First-principles data

Calculations on an arsenic-for-tin substitution in hexagonal intermetallic Zr5GaSn3 (space group P63/mcm) (substituted fraction x = 1/12) with DFT (r2SCAN) yield a cell parameter a of 8.662 Å, a length of lattice vector c of 5.873 Å, an average distance from the dopant site to its 9 nearest neighbors of 2.965 Å and a ΔV_atom/V_atom of -1.107 %.
With DFT (r2SCAN), we obtain for a platinum-for-silicon substitution in Zn2SiO4 phase II (substituted fraction x = 1/4) a cell parameter a of 7.125 Å, a length of lattice vector c of 6.392 Å, an average distance from the dopant site to its 4 nearest neighbors of 1.954 Å and a ΔV_atom/V_atom of 1.972 %.
With DFT (r2SCAN), we obtain for HfTa3C4 (space group I4/mmm) a cell parameter a of 4.499 Å and a length of lattice vector c of 9.004 Å.
With DFT (r2SCAN), we obtain for Rb substituting for Cs (site 2 of 2) in Cs2GeSe4 (space group C2/m) (1 in 12) a cell parameter a of 15.44 Å, a b of 7.726 Å, a length of lattice vector c of 10.23 Å, an average distance from the dopant site to its 10 nearest neighbors of 3.819 Å and a ΔV_atom/V_atom of -0.643 %.
Calculations on tetragonal intermetallic VAu7Cu8 (space group I4/mmm) (middle impurity pair) with DFT (r2SCAN) yield a cell parameter a of 8.199 Å, a length of lattice vector c of 13.70 Å and a minimum distance between the two vanadium atoms of 3.853 Å.
With DFT (r2SCAN), we obtain for Cl substituting for Se (site 7 of 7) in a sheet of Sn4SSe7 (1 in 21) a cell parameter a of 3.831 Å, a b of 13.20 Å, a thickness excluding van der Waals radii of 3.272 Å, an average distance from the dopant site to its 3 nearest neighbors of 2.822 Å and a ΔA_atom/A_atom of 0.277 %.
Calculations on triclinic Mg2CdZn2Se5 (magnesium cadmium zinc selenide) (space group P1) with DFT-PBEsol yield a cell parameter a of 4.123 Å, a b of 4.123 Å and a length of lattice vector c of 17.11 Å.
With r2SCAN+D3(BJ), we obtain for monoclinic V2O5 (vanadium oxide) (space group P21/c) a cell parameter a of 5.112 Å, a b of 5.394 Å, a length of lattice vector c of 8.009 Å, a calculated density of 3.023 g/cm³, an average distance from each atom to its closest neighbor of 1.656 Å and a lattice parameter β (conventional cell) of 115.2 degrees. Experimentally, V2O5 (Pmmn) has a density of 3.35 g/cm³ (298 K).
Calculations on tetragonal Zr2N2O (space group I4/mmm) with DFT (r2SCAN) yield a cell parameter a of 4.013 Å and a length of lattice vector c of 11.05 Å.
With DFT-PBEsol, we obtain for rhombohedral AgSn2TeSe3 (space group R-3m) a cell parameter a of 8.174 Å and a length of lattice vector c of 19.83 Å.
With DFT (r2SCAN), we obtain for a germanium-for-indium substitution in monoclinic SrLa2InN (strontium lanthanum indium nitride) (space group P2/m) (substituted fraction x = 1/6) a cell parameter a of 5.119 Å, a b of 5.120 Å, a length of lattice vector c of 5.228 Å, an average distance from the dopant site to its 12 nearest neighbors of 3.622 Å and a ΔV_atom/V_atom of -1.112 %.
Calculations on Pb substituting for Ag in Ba5Ag2Sn (space group Fmmm) (1 in 8) with DFT (r2SCAN) yield a cell parameter a of 12.75 Å, a b of 12.93 Å, a length of lattice vector c of 16.14 Å, an average nearest-neighbor distance at the doped site of 3.149 Å and a ΔV_atom/V_atom of 1.122 %.
With DFT (r2SCAN), we obtain for an yttrium-for-strontium substitution in monoclinic SrV2O6 (strontium vanadium oxide) (space group C2/m) (substituted fraction x = 1/6) a cell parameter a of 9.338 Å, a b of 3.645 Å, a length of lattice vector c of 7.295 Å, an average distance from the dopant site to its 6 nearest neighbors of 2.276 Å and a ΔV_atom/V_atom of -1.798 %.
Calculations on tetragonal RbZn4As3 (rubidium zinc arsenide) (space group P4/mmm) with DFT (r2SCAN) yield a cell parameter a of 4.152 Å and a length of lattice vector c of 10.43 Å. When it is measured, a = 4.171, c = 10.355 Å (200 K, diffraction).
With DFT (r2SCAN), we obtain for an iron-for-copper substitution in cubic KCuF3 (potassium copper fluoride) (space group Pm-3m) (substituted fraction x = 1/7) a cell parameter a of 4.049 Å, an average distance from the dopant site to its 6 nearest neighbors of 1.927 Å and a ΔV_atom/V_atom of 3.772 %.
With DFT (r2SCAN), we obtain for a barium-for-calcium substitution in orthorhombic CaPd2Sb (calcium palladium antimonide) (space group Pnma) (substituted fraction x = 1/8) a cell parameter a of 7.697 Å, a b of 7.177 Å, a length of lattice vector c of 6.213 Å, an average distance from the dopant site to its 11 nearest neighbors of 3.375 Å and a ΔV_atom/V_atom of 1.889 %.
Calculations on a mercury-for-gallium substitution in monoclinic intermetallic Y2Co2Ga (space group C2/m) (substituted fraction x = 1/6) with DFT-PBEsol yield a cell parameter a of 3.712 Å, a b of 12.93 Å, a length of lattice vector c of 3.849 Å, an average distance from the dopant site to its 2 nearest neighbors of 2.717 Å and a ΔV_atom/V_atom of 0.981 %.
Calculations on a tellurium-for-selenium substitution in hexagonal SbSeCl (space group P63mc) (substituted fraction x = 1/18) with r2SCAN+D3(BJ) yield a cell parameter a of 3.993 Å, a length of lattice vector c of 12.29 Å, an average distance from the dopant site to its 3 nearest neighbors of 2.939 Å and a ΔV_atom/V_atom of 0.808 %.
With DFT (r2SCAN), we obtain for tetragonal AgGaTe2 (silver gallium telluride) (space group P-4m2) a cell parameter a of 4.333 Å and a length of lattice vector c of 6.544 Å.
Calculations on HfCu2Al (space group P63/mmc) with DFT (r2SCAN) yield a cell parameter a of 4.178 Å and a length of lattice vector c of 7.915 Å.
With DFT (r2SCAN), we obtain for a titanium-for-tantalum substitution (site 1 of 2) in rhombohedral intermetallic Ta4Mo3 (space group R-3m) (substituted fraction x = 1/16) a cell parameter a of 4.560 Å, a length of lattice vector c of 19.65 Å, an average distance from the dopant site to its 14 nearest neighbors of 2.983 Å and a ΔV_atom/V_atom of -0.240 %.
With r2SCAN+D3(BJ), we obtain for monoclinic ZrS3 (zirconium sulfide) (space group P21/m) a cell parameter a of 5.138 Å, a b of 3.633 Å and a length of lattice vector c of 8.993 Å. Experimentally, it has a = 5.12, b = 3.62, c = 8.98 Å (powder X-ray diffraction, on the paper's own axes).
Calculations on monoclinic HfZr4Se10 (hafnium zirconium selenide) (space group C2/m) with r2SCAN+D3(BJ) yield a cell parameter a of 13.98 Å, a b of 3.779 Å and a length of lattice vector c of 14.47 Å.
Calculations on orthorhombic GaAl5Sb6 (gallium aluminum antimonide) (space group Pmm2) with DFT (r2SCAN) yield a cell parameter a of 4.370 Å, a b of 13.11 Å and a length of lattice vector c of 6.167 Å.
Calculations on a phosphorus-for-tellurium substitution (site 1 of 4) in trigonal Sn5Te7 (tin telluride) (space group P-3m1) (substituted fraction x = 1/21) with r2SCAN+rVV10 yield a cell parameter a of 4.251 Å, a length of lattice vector c of 23.96 Å, an average distance from the dopant site to its 6 nearest neighbors of 2.888 Å and a ΔV_atom/V_atom of -1.510 %.
Calculations on a nickel-for-cobalt substitution in tetragonal intermetallic Rh4CoAl5 (space group P4/mmm) (substituted fraction x = 1/4) with DFT-PBEsol yield a cell parameter a of 2.954 Å, a length of lattice vector c of 14.66 Å, an average distance from the dopant site to its 8 nearest neighbors of 2.497 Å and a ΔV_atom/V_atom of 0.192 %.
With DFT (r2SCAN), we obtain for a cesium-for-radium substitution in monoclinic RaAs3 (radium arsenide) (space group C2/m) (substituted fraction x = 1/8) a cell parameter a of 10.53 Å, a b of 7.852 Å, a length of lattice vector c of 6.325 Å, an average distance from the dopant site to its 10 nearest neighbors of 3.687 Å and a ΔV_atom/V_atom of 0.856 %.
Calculations on InAlSe2 (space group C2/c) with DFT (r2SCAN) yield a cell parameter a of 10.37 Å, a b of 8.514 Å, a length of lattice vector c of 6.143 Å, a calculated density of 4.546 g/cm³, an average distance from each atom to its closest neighbor of 2.567 Å and a lattice parameter β (conventional cell) of 126.1 degrees.
With DFT (r2SCAN), we obtain for P substituting for Sn (site 1 of 2) in CsRbMgSn (space group Amm2) (1 in 8) a cell parameter a of 6.679 Å, a b of 11.75 Å, a length of lattice vector c of 9.124 Å, an average distance from the dopant site to its 2 nearest neighbors of 2.505 Å and a ΔV_atom/V_atom of -2.442 %.
With hybrid DFT (HSE06), we obtain for monoclinic HfZr2TiO8 (hafnium zirconium titanium oxide) (space group C2/m) a cell parameter a of 9.529 Å, a b of 6.343 Å and a length of lattice vector c of 4.792 Å.
With DFT-PBEsol, we obtain for Ru2Ir3Zn (space group P4/mmm) a cell parameter a of 2.699 Å and a length of lattice vector c of 11.28 Å.
Calculations on a lithium-for-gallium substitution in tetragonal Ca2Pd3GaGe4 (calcium palladium gallium germanide) (space group P-4m2) (substituted fraction x = 1/4) with DFT (r2SCAN) yield a cell parameter a of 4.214 Å, a length of lattice vector c of 10.64 Å, an average distance from the dopant site to its 4 nearest neighbors of 2.567 Å and a ΔV_atom/V_atom of 0.174 %.